Simulation summary

WC run on monoclinic Ba1 Cd2 Cs2 Se4 in C2/m, +3.6% strain applied along the [100] axis finished: calculated bandgap energy = 1.4 eV
DFT-PBEsol run on orthorhombic La2 Sb2 Si3 Sn1 in Fmmm finished: calculated bandgap energy = 0.0 eV
DFT-r2SCAN run on CrFe2ZnN in P4/mmm finished: calculated bandgap energy = 0.0 eV
TASK run on orthorhombic Cl6 Fr2 In3 Tl1 in Amm2 (remark: doubtful: the cells may differ in a second way, such as a distortion that only some of them made, so their differences needn't come from the stated change) finished: calculated bandgap energy = 3.7 eV
M08-HX run on monoclinic Cl4 La4 S1 Se3 in Pm finished: calculated bandgap energy = 4.4 eV
DFT-HSE06 run on Cs2AgTaSe4 in Fddd finished: calculated bandgap energy = 3.0 eV
DFT-HSE06 run on BeZn3S2Se2 in Pm finished: calculated bandgap energy = 2.9 eV
r2SCAN+D3(BJ) run on tetragonal magnesium sulfide in P4₂/mnm finished: calculated bandgap energy = 4.1 eV
DFT-HSE06 run on A15 Ti₃Hg in Pm3̄n finished: calculated bandgap energy = 0.0 eV
DD-PBE0 run on monoclinic Au2 S3 Sc2 Se1 in Cm finished: calculated bandgap energy = 2.4 eV
HSE12s+SOC run on orthorhombic Mo1 Pt1 Ru1 W1 in Pmmm, same cell size and shape as NbMoRuPt finished: calculated bandgap energy = 0.0 eV
DFT-HSE06 run on cubic As1 Cu3 S4 in P4̄3m, uniaxial ε_[110] = +2%, ε⊥ = 0 (remark: doubtful) finished: calculated bandgap energy = 0.4 eV; vs expt.: unstrained As1 Cu3 S4 (Pmn21): band gap = 1.24 eV
DFT-HSE06 run on rhombohedral Cu1 N2 V1 in R3̄m finished: calculated bandgap energy = 0.0 eV
DFT-HSE06 run on HfSn2C3 in P3m1 finished: calculated bandgap energy = 1.9 eV
DFT (LDA) run on tetragonal Co1 Pt3 in I4/mmm finished: calculated bandgap energy = 0.0 eV
DFT-HSE06 run on chalcopyrite ZnSnP2 in I-42d finished: calculated bandgap energy = 1.7 eV; vs expt.: band gap = 1.45 eV (298 K)
DFT-HSE06 run on cubic Au1 Ba2 P1 in Fm3̄m, ε_biax = -0.75% in the (111) plane finished: calculated bandgap energy = 1.0 eV
DSH run on O1-nickel dioxide in P3̄m1 finished: calculated bandgap energy = 3.2 eV
r2SCAN+D3(BJ) run on cubic H6 Na2 Pd1 in Fm3̄m, +2% strain applied along the [001] axis finished: calculated bandgap energy = 3.1 eV
mBJ run on orthorhombic Ag1 Bi1 Na2 in Cmcm finished: calculated bandgap energy = 1.2 eV
DFT (LDA) run on tetragonal Li2 Mg1 Si1 Te4 in I4̄2m, -1% strain applied along the [100] axis finished: calculated bandgap energy = 1.4 eV
DFT-HSE06 run on hexagonal Ga1 Hf1 Pt2 in P6₃/mmc, ε_biax = -0.75% in the (112̄0) plane finished: calculated bandgap energy = 0.0 eV
DFT-r2SCAN run on hexagonal Cu1 Eu2 P2 Pd1 in P6̄m2, same cell size and shape as Ca₂PdCuP₂ finished: calculated bandgap energy = 0.0 eV
DFT-r2SCAN run on MgPb2SnSe2S2 in P2/m finished: calculated bandgap energy = 0.0 eV
HSE12s run on tetragonal In1 Y3 Zn2 in P4/mmm finished: calculated bandgap energy = 0.0 eV
DFT-HSE06 run on Mo3Rh2Pt in P-6m2, on the lattice of Mo3Rh2Ni finished: calculated bandgap energy = 0.0 eV
DFT-HSE06 run on cubic pyrochlore calcium pyrotantalate, uniaxial ε_[111] = -4.5%, ε⊥ = 0 finished: calculated bandgap energy = 3.7 eV
HSE12s run on hexagonal Cr3 N1 in P6₃22 finished: calculated bandgap energy = 0.0 eV
TASK run on GaAlAsSb in R3m finished: calculated bandgap energy = 0.4 eV
DD-RSH-CAM run on monoclinic As1 Au2 O8 P1 in C2, uniaxial ε_[010] = +3.6%, ε⊥ = 0 finished: calculated bandgap energy = 5.4 eV
GLLB-SC run on strontium carbide-I, ε_biax = -2.4% in the (110) plane finished: calculated bandgap energy = 3.6 eV
rVV10 run on orthorhombic Hf1 N4 Nb1 Ta2 in Pmm2 finished: calculated bandgap energy = 0.0 eV